| formula | space group | system | method | result | experiment |
|---|---|---|---|---|---|
| SnSi3O8 | C2/m | -1% biaxial strain in the (010) plane | r2SCAN meta-GGA | lattice constant a 8.474 Å; lattice constant b 5.699 Å; lattice constant c 4.303 Å; density 5.291 g/cm³; mean distance to the nearest neighbour 1.797 Å; shortest distance from Sn to its first shell of neighbours 2.002 Å | - |
| diaboleite (H₄Pb₂CuO₄Cl₂) | - | biaxially strained by +1% in the (001) plane | GGA-PBEsol | lattice constant a 5.881 Å; lattice constant c 5.423 Å; density 5.461 g/cm³; mean distance to the nearest neighbour 1.506 Å; shortest distance from Cl to its first shell of neighbours 2.259 Å; longest distance from Cl to its first shell of neighbours 2.513 Å | unstrained H4Pb2CuO4Cl2 (diaboleite, P4mm): a = 5.84, c = 5.47 Å (single crystal, Weissenberg and Laue X-ray), density = 5.42 g/cm³ (single crystal, microbalance) |
| TaBiPb₂O₆ | No. 123 | - | r2SCAN meta-GGA | lattice constant a 4.241 Å; lattice constant c 8.514 Å; density 9.761 g/cm³; mean distance to the nearest neighbour 2.227 Å | - |
| ordered NbW₀.₅Mo₀.₅Se₄ | No. 25 | biaxially strained by +0.5% in the (010) plane | r2SCAN+D3(BJ) | lattice constant a 3.394 Å; lattice constant b 12.85 Å; lattice constant c 5.882 Å; density 7.104 g/cm³; mean distance to the nearest neighbour 2.547 Å; shortest distance from Se to its first shell of neighbours 2.528 Å | - |
| Mo3VTe8 | P-6m2 | -3% biaxial strain in the (0001) plane | rev-vdW-DF2 | lattice constant a 3.439 Å; lattice constant c 28.42 Å; density 7.754 g/cm³; mean distance to the nearest neighbour 2.706 Å; shortest distance from Mo to its first shell of neighbours 2.716 Å; longest distance from Mo to its first shell of neighbours 2.717 Å | - |
| bct tin | No. 139 | - | GGA-PBEsol | lattice constant a 3.914 Å; lattice constant c 3.421 Å; density 7.522 g/cm³; mean distance to the nearest neighbour 3.254 Å | a = 3.182, c = 5.831 Å (diffraction); Sn (phase not stated): density = 7.3 g/cm³ (293 K, higher of two allotrope values) |
| ordered W₀.₂₅Mo₀.₇₅Te₂ | No. 25 | biaxially strained by +2% in the (010) plane | rVV10 | lattice constant a 3.670 Å; lattice constant b 14.07 Å; lattice constant c 6.359 Å; density 7.547 g/cm³; mean distance to the nearest neighbour 2.780 Å; shortest distance from Mo to its first shell of neighbours 2.780 Å | - |
| NbV₂TiO₈ | No. 6 | biaxially strained by +2% in the (010) plane | GGA-PBEsol | lattice constant a 6.200 Å; lattice constant b 3.820 Å; lattice constant c 8.737 Å; density 2.974 g/cm³; mean distance to the nearest neighbour 1.861 Å; shortest distance from V to its first shell of neighbours 1.773 Å | - |
| Co₂Pd₃CrO₆ | No. 12 | biaxially strained by +0.75% in the (001) plane | GGA-PBEsol | lattice constant a 4.947 Å; lattice constant b 8.570 Å; lattice constant c 6.139 Å; density 7.752 g/cm³; mean distance to the nearest neighbour 1.925 Å; shortest distance from Cr to its first shell of neighbours 1.941 Å | - |
| ZrCu | No. 221 | - | GGA-PBEsol | lattice constant a 3.223 Å; density 7.676 g/cm³; mean distance to the nearest neighbour 2.791 Å; shortest distance from Zr to its first shell of neighbours 2.791 Å; longest distance from Zr to its first shell of neighbours 2.791 Å | a = 3.262 Å (experimental value quoted from Pearson's handbook); ZrCu (amorphous): density = 7.404 g/cm³ |
| scandium aluminate | No. 12 | under uniaxial strain of -1.5% in the [100] direction | GGA-PBEsol | lattice constant a 12.40 Å; lattice constant b 3.129 Å; lattice constant c 5.860 Å; density 3.578 g/cm³; mean distance to the nearest neighbour 1.829 Å; shortest distance from O to its first shell of neighbours 1.764 Å | unstrained ScAlO3 (perovskite, Pnma): density = 4.28 g/cm³ |
| C54 titanium disilicide | No. 70 | biaxially strained by +2% in the (001) plane | DFT-LDA | lattice constant a 4.828 Å; lattice constant b 8.300 Å; lattice constant c 8.403 Å; density 4.105 g/cm³; mean distance to the nearest neighbour 2.517 Å; shortest distance from Ti to its first shell of neighbours 2.522 Å | TiSi2 (Fddd): a = 4.8, b = 8.27, c = 8.55 Å (quoted from Rosenkranz and Frommeyer, on the paper's own axes); unstrained TiSi2 (C54, Fddd): density = 4.04 g/cm³ |
| GaAlAsSb | P3m1 | - | GGA-PBE | lattice constant a 4.232 Å; lattice constant c 6.967 Å; density 4.509 g/cm³; mean distance to the nearest neighbour 2.549 Å; shortest distance from As to its first shell of neighbours 2.496 Å; longest distance from As to its first shell of neighbours 2.566 Å | - |
| ordered Ta₀.₅Nb₀.₅VN₂ | No. 25 | biaxially strained by +1% in the (001) plane | GGA-PBEsol | lattice constant a 2.876 Å; lattice constant b 5.553 Å; lattice constant c 4.873 Å; density 9.211 g/cm³; mean distance to the nearest neighbour 2.130 Å; shortest distance from N to its first shell of neighbours 2.122 Å | - |
| ordered SrCuSi₀.₅Ge₀.₅ | No. 25 | biaxially strained by +1% in the (001) plane | GGA-PBEsol | lattice constant a 4.152 Å; lattice constant b 4.653 Å; lattice constant c 7.052 Å; density 4.913 g/cm³; mean distance to the nearest neighbour 2.658 Å; shortest distance from Sr to its first shell of neighbours 3.256 Å | - |
| Al₂SiO₅ | No. 58 | biaxially strained by -2.25% in the (001) plane | GGA-PBE | lattice constant a 7.700 Å; lattice constant b 7.801 Å; lattice constant c 5.691 Å; density 3.149 g/cm³; mean distance to the nearest neighbour 1.705 Å; shortest distance from O to its first shell of neighbours 1.626 Å | Al2SiO5 (andalusite, Pnnm): a = 7.798, b = 7.903 Å (single crystal, 298 K, Pnnm setting, single-crystal X-ray diffraction, on the paper's own axes); unstrained Al2SiO5 (andalusite, Pnnm): density = 3.2 g/cm³ (approximate) |